Calculated properties

At the DFT-PBE level, trigonal Sn<sub>2</sub>GeS<sub>3</sub> (P-3m1) shows a V/N of 23.3 Å³ per atom. According to DFT-PBE, 3R-copper indium oxide has a V/N of 14.3 Å³ per atom. Measurements on it find a volume of 13.60 Å³/atom (diffraction). According to MACE-MPA-0 (machine-learned potential), monoclinic LiTaO<sub>3</sub> (lithium tantalate) (C2/c) has a V/N of 12.5 Å³ per atom. In the lab, LiTaO3 (R3c) shows a volume of 10.56 Å³/atom (diffraction). At the DFT-PBE level, hexagonal ZrNi<sub>6</sub>Ge<sub>6</sub> (P6/mmm) shows a V/N of 13.6 Å³ per atom.